When MoNbAs3 (space group C2/m) is calculated with DFT-PBEsol, the volume per atom is 18 Å3/atom.

We ran r2SCAN+D3(BJ) on monoclinic Pd2TeSeI4 (space group Pm) and found that its volume per atom is 30 Å3/atom.

We ran DFT-r2SCAN on TiNiSi-type TiPtGe and found that its volume per atom is 16 Å3/atom.

We ran DFT-PBEsol on Y2CuSe (space group Cmcm) and found that its volume per atom is 22 Å3/atom.

When wurtzite HgSe (space group P63mc) is calculated with vdW-DF2, the volume per atom is 32 Å3/atom. Experimentally, HgSe (F-43m) has a volume of 28.15 Å³/atom (diffraction).

When HfAuAg (space group P4/mmm) is calculated with DFT-r2SCAN, the volume per atom is 18 Å3/atom.

We ran vdW-DF on AgNCO (space group P21/m) and found that its volume per atom is 17 Å3/atom. In experiments on it, the volume is 14.89 Å³/atom (diffraction).

We ran DFT-r2SCAN on Ga2AlP2As (space group Fmmm) and found that its volume per atom is 17 Å3/atom.

We ran DFT-PBEsol on Cs2CuNiAs2 (space group P1) and found that its volume per atom is 29 Å3/atom.

We ran HISS on Hf$_{4}$GaSi (space group I422) and found that its volume per atom is 19 Å3/atom.

When K$_{3}$AuBr$_{2}$ (space group Immm) is calculated with BEEF-vdW, the volume per atom is 40 Å3/atom.

When BaMgAg (space group P4/nmm) is calculated with DFT-r2SCAN, the volume per atom is 32 Å3/atom.

We ran DFT-HSE06 on Y$_{3}$AlN$_{4}$ (space group Pm-3m) and found that its volume per atom is 13 Å3/atom.

When K$_{3}$LaBr$_{6}$ (space group R-3) is calculated with DFT-r2SCAN, the volume per atom is 41 Å3/atom.

When LaTlI (space group P-3m1) is calculated with rVV10, the volume per atom is 38 Å3/atom.

When Co$_{2}$AlSi (space group P2$_{1}$) is calculated with DFT-r2SCAN, the volume per atom is 11 Å3/atom.

We ran DFT-r2SCAN on Rb$_{2}$CuAuI$_{6}$ (space group I4/mmm) and found that its volume per atom is 40 Å3/atom.

When Cu$_{3}$Au$_{2}$Sn (space group C2) is calculated with r2SCAN+SOC, the volume per atom is 15 Å3/atom.

We ran rVV10 on SrTl$_{2}$S$_{2}$ (space group R-3m) and found that its volume per atom is 30 Å3/atom.

When Y$_{2}$Pd$_{5}$Si$_{2}$ (space group P4/mmm) is calculated with MACE-MPA-0 (machine-learned potential), the volume per atom is 17 Å3/atom.

When Cd$_{4}$HgO$_{5}$ (space group C2/m) is calculated with MACE-MPA-0 (machine-learned potential), the volume per atom is 14 Å3/atom.

We ran MACE-MPA-0 (machine-learned potential) on PtCu$_{3}$ (space group I4/mmm) and found that its volume per atom is 13 Å3/atom.

When Mg5Zn (space group P-6m2) is calculated with DFT-r2SCAN, the volume per atom is 21 Å3/atom.

We ran r2SCAN+D3(BJ) on NbWSe$_{4}$ (space group Cm) and found that its volume per atom is 21 Å3/atom.